First-principles data

Cs2PbClBr5 (I4mm) | PET-OMAD-S+D3(BJ) (machine-learned potential) | average volume per atom 32.2 Å3/atom
zinc blende CdS (F4̄3m), -1% uniaxial strain along [001] | Stillinger-Weber (force field) | average volume per atom 24.7 Å3/atom; vs lab value: unstrained CdS (F-43m): volume 24.81 Å³/atom (diffraction)
CaPbSO₆ (P312) | DFT-r2SCAN | average volume per atom 12.4 Å3/atom
TlCd2BO3BrCl (R3) | DFT-r2SCAN | average volume per atom 25.6 Å3/atom
AgMn₂GaTe₄ (I4̄2m) | MS0 | average volume per atom 30.5 Å3/atom
Hg2Zn2Se3Te (Cm), -2.4% biaxial strain in the (001) plane | DFT-PBEsol | average volume per atom 26.3 Å3/atom
IrO₂ (P4₂/mnm), +3% uniaxial strain along [001] | DFT-r2SCAN | average volume per atom 10.7 Å3/atom; vs lab value: unstrained IrO2 (P42/mnm): volume 10.68 Å³/atom (diffraction)
chalcopyrite ZnSnN₂ | DFT-HSE06 | average volume per atom 13.5 Å3/atom
LiTlC (F4̄3m) | DFT-PBEsol | average volume per atom 14.0 Å3/atom
BaMnSb (P4/nmm) | SevenNet-0 (machine-learned potential) (remark: not the ground state) | average volume per atom 30.5 Å3/atom
TiAuGa (F-43m) | DFT-r2SCAN | average volume per atom 18.5 Å3/atom
Ag₃In₂I₅ (C2/m) | PET-MAD-S 1.6 (machine-learned potential) | average volume per atom 33.4 Å3/atom
ZrPb (Cmcm) | DFT-r2SCAN | average volume per atom 24.8 Å3/atom
CrNi4 (I4/m) | DFT (LDA) | average volume per atom 10.1 Å3/atom
Ca₃YLu₂Co₆ (Cmmm) | r²SCAN+rVV10 | average volume per atom 17.8 Å3/atom
LaCuAl₂Ga (I4mm) | rMS-RPBEl | average volume per atom 19.4 Å3/atom
Ca₈SnGeP₂ (I4/mmm), at 2 GPa | r²SCAN+SOC | average volume per atom 28.3 Å3/atom
CrB-type VB (Cmcm), +2.4% biaxial strain in the (100) plane | AM05 | average volume per atom 9.2 Å3/atom; vs lab value: unstrained VB (Cmcm): volume 9.43 Å³/atom (diffraction)
Sr₂Pd₃In (R3̄m) | MACE-MPA-0 (machine-learned potential) | average volume per atom 22.5 Å3/atom
NbVAu₂ (P4/mmm), -1.5% biaxial strain in the (110) plane | PET-OMat-S (machine-learned potential) | average volume per atom 16.5 Å3/atom
Y₄PdZn (P4/mmm) | DFT (LDA) | average volume per atom 23.9 Å3/atom
BaCu₂AsP (I4mm) | rSCAN | average volume per atom 20.2 Å3/atom
Cu₂Pt (Cmcm) | EAM (force field) | average volume per atom 12.0 Å3/atom
Ba₂AgAu₄Sb₃ (P4̄m2) | DFT-PBEsol | average volume per atom 25.1 Å3/atom
Ba₃Sr (Cmmm) | MS1 | average volume per atom 63.8 Å3/atom
Zr₂TeSe (Imma) | DFT-HSE06 | average volume per atom 25.0 Å3/atom
Ca2MgBiAs (Cmc21) | OFR2 | average volume per atom 27.0 Å3/atom
MgCdTe2 (Pmc21) | PET-OMat-S (machine-learned potential) | average volume per atom 35.4 Å3/atom
Zn₃CoN (P4/mmm), +2% uniaxial strain along [001] | SevenNet-0 (machine-learned potential) | average volume per atom 12.4 Å3/atom
B1 SrO, +2.4% biaxial strain in the (110) plane | PET-OMAD-S (machine-learned potential) | average volume per atom 17.4 Å3/atom; vs lab value: unstrained SrO (Fm-3m): volume 14.99 Å³/atom (diffraction)
InSe₃ (P1) | r²SCAN+D3(BJ) | average volume per atom 29.0 Å3/atom
CaMg₂Bi₂ (P3̄m1) | r²SCAN-L | average volume per atom 29.8 Å3/atom; vs lab value: volume 29.57 Å³/atom (173 K, diffraction)